Calculated properties

Q: What does LDA give for P2O3 in Fd-3m?
A: The mean atomic volume is 15.2 Å³/atom.
As measured, P2O3 (P21/m) has a volume of 16.60 Å³/atom (diffraction).

Task: estimate the r2SCAN result for ordered GeSn₁.₅Si₀.₅N₄ in Pm (biaxially strained by -1.5% in the (100) plane).
Answer: mean atomic volume 13.9 Å³/atom

Task: estimate the PBEsol result for Ga4N3P in P3m1.
Answer: mean atomic volume 13.3 Å³/atom

Task: estimate the PET-OMAD-S+D3(BJ) (machine-learned potential) result for ordered InSe₀.₅S₀.₅ in P6̄m2.
Answer: mean atomic volume 26.1 Å³/atom

Q: What does PET-OMat-S (machine-learned potential) give for ordered ZnS₀.₄Se₀.₄Te₀.₂ in R3m (biaxially strained by +1.6% in the (0001) plane)?
A: The mean atomic volume is 23.9 Å³/atom.

Task: estimate the PBEsol result for AuCu3-type Pd₃Sc.
Answer: mean atomic volume 15.3 Å³/atom
When it is measured, the volume is 15.79 Å³/atom (diffraction).

Q: What does PBEsol give for Ni3Al in Fm-3m?
A: The mean atomic volume is 11.0 Å³/atom.

Task: estimate the PBE result for zinc-blende Sn₀.₅Ge₀.₅.
Answer: mean atomic volume 29.9 Å³/atom

Q: What does PBEsol+D3 give for wurtzite zinc monoselenide (biaxially strained by +2% in the (0001) plane)?
A: The mean atomic volume is 23.0 Å³/atom.
When unstrained ZnSe (P63mc) is measured, the volume is 22.39 Å³/atom (diffraction).

Task: estimate the optB88-vdW result for Sn2SeCTe5 in P3m1.
Answer: mean atomic volume 30.1 Å³/atom

Task: estimate the r2SCAN result for In₃BiSe₂Te₄ in Imm2.
Answer: mean atomic volume 29.5 Å³/atom

Q: What does PBEsol give for TaNbCo6 in P4/mmm (+1% uniaxial strain along [100])?
A: The mean atomic volume is 11.6 Å³/atom.

Task: estimate the PBEsol result for Pt₆FeMn in P4/mmm (biaxially strained by +0.8% in the (100) plane).
Answer: mean atomic volume 14.5 Å³/atom

Q: What does PET-MAD-S 1.6 (machine-learned potential) give for ordered Sr₀.₅Ca₀.₅TiO₃ in Cmcm (biaxially strained by -2.25% in the (010) plane)?
A: The mean atomic volume is 11.2 Å³/atom.

Q: What does SevenNet-0 (machine-learned potential) give for TiMoHfN₃ in Imm2?
A: The mean atomic volume is 10.5 Å³/atom.

Q: What does PBE+D3(BJ) give for Ca₆As₃Br₂Cl in P31m?
A: The mean atomic volume is 30.2 Å³/atom.

Task: estimate the PBEsol result for Pd₃Ag₃Au₂ in P4mm.
Answer: mean atomic volume 15.8 Å³/atom

Task: estimate the PBE result for TiSnO4 in Pnc2 (-0.8% uniaxial strain along [010]).
Answer: mean atomic volume 11.5 Å³/atom

Task: estimate the LDA result for ordered In₀.₅Ga₀.₅S in P6̄m2.
Answer: mean atomic volume 22.5 Å³/atom

Task: estimate the r2SCAN result for HfZrTi2O8 in C222 (-1.5% uniaxial strain along [010]).
Answer: mean atomic volume 12.7 Å³/atom

Task: estimate the non-SCC DFTB (tight binding) result for α-quartz SiO2 in P3221.
Answer: mean atomic volume 12.3 Å³/atom
As measured, SiO2 (P3221) has a volume of 13.03 Å³/atom (diffraction).

Q: What does PBEsol give for β-AgI in P63mc?
A: The mean atomic volume is 33.5 Å³/atom.
As measured, it has a volume of 34.03 Å³/atom (diffraction).

Q: What does PBEsol give for ordered In₀.₇₅Ga₀.₂₅As₀.₅Sb₀.₅ in Cm (biaxially strained by +1.2% in the (010) plane)?
A: The mean atomic volume is 30.3 Å³/atom.

Task: estimate the PBE result for SrMgVO4 in I4mm.
Answer: mean atomic volume 12.2 Å³/atom